Calculated properties

Al2Cu3Au2, thin film exposing the (001) face, ~13 Å thick, indexed on the ordered crystal's axes, outermost Al replaced by Si by HSE06 => calculated band gap 0.00 eV
NbVO4 (Cmcm) by r2SCAN => calculated band gap 0.00 eV
ordered WSe0.5Te1.5 (No. 6), two-dimensional (2D) nanosheet, layer count 4 by HSE06+D3(BJ) => calculated band gap 0.00 eV
PtNi3La2Si3Ge (No. 115) by HISS => calculated band gap 0.00 eV
InAlSbAs (P3m1), (11-20) surface, 17.3 Å film by HSE06 => calculated band gap 1.19 eV
In4Rh2IrBa(10-10) surface (No. 166), 6.5 Å thick film by PBEsol => calculated band gap 0.00 eV
Ca4CoNi3O4 (Fmmm) by HISS => calculated band gap 0.00 eV
ordered Mg0.8Zn0.2Cu(110) surface (No. 123), 8.7 Å thick film by HSEsol => calculated band gap 0.00 eV
MoW4Nb (No. 12) by HSE06 => calculated band gap 0.00 eV
ZnLiRbO2(110) surface (No. 12), 12.7 Å thick film by HISS => calculated band gap 3.53 eV
CuAu8Ge2(010) surface (No. 12), 5.3 Å thick film by PBEsol => calculated band gap 0.00 eV
stannite HgCu2GeTe4(100) surface (No. 121), 15.3 Å thick film by PBEsol => calculated band gap 0.00 eV
MoRu4Al3 (I4/mmm), (100) surface, 4.2 Å film by HISS => calculated band gap 0.00 eV
TiZrMgO5(001) surface (No. 12), 10.2 Å thick film by rMS-RPBEl => calculated band gap 2.25 eV
palmierite-type strontium orthovanadate by WC => calculated band gap 3.71 eV [observed: optical gap = 3.85 eV (rhombohedral, fundamental absorption boundary, optical absorption)]
HfIrGe (Pnma) by HSE06 => calculated band gap 0.00 eV [observed: band gap = 0 eV (a metal, no gap)]
ULa3As4 (No. 221) by PBEsol => calculated band gap 0.00 eV
Ni5Pt(10-10) surface (No. 164), 4.4 Å thick film by HSE06 => calculated band gap 0.00 eV
ZrP2O6F2 (No. 164), two-dimensional (2D) nanosheet, 1 layer thick by r2SCAN+D3(BJ) => calculated band gap 4.89 eV
In6PtSr2(10-10) surface (No. 164), 11.2 Å thick film by PBEsol => calculated band gap 0.00 eV
TiMnSb (Pnma), (010) surface, 7.6 Å film by LDA (remark: doubtful) => calculated band gap 0.00 eV
LaO2(010) surface (No. 12), 6.1 Å thick film by HSE06 => calculated band gap 3.47 eV
CuAg3, thin film exposing the (0001) face, thickness ≈ 9 Å, Au substituted for the outermost Ag by r2SCAN => calculated band gap 0.00 eV
ZrSc3O6 (No. 11) by TASK => calculated band gap 0.00 eV
In2ScN3(010) surface (No. 71), 11.6 Å thick film by PBEsol => calculated band gap 0.69 eV
Be2HgZn3S6 (C2), (100) surface, 5.6 Å film by sX-LDA => calculated band gap 2.95 eV
AcAt3(0001) surface (No. 176), 4.9 Å thick film by SCAN+rVV10 => calculated band gap 3.61 eV
Pd6Ca2Sb3 (No. 189) by r2SCAN => calculated band gap 0.00 eV
AlCr(101) surface (No. 129), 10.6 Å thick film by r2SCAN => calculated band gap 0.00 eV
SnAuBa(11-20) surface (No. 194), 9.4 Å thick film by HSE06 => calculated band gap 0.00 eV
SrRb2Se2O8 (No. 166) by PBE0 => calculated band gap 6.81 eV
In5Hf2(100) surface (No. 127), 5.1 Å thick film by PBEsol => calculated band gap 0.00 eV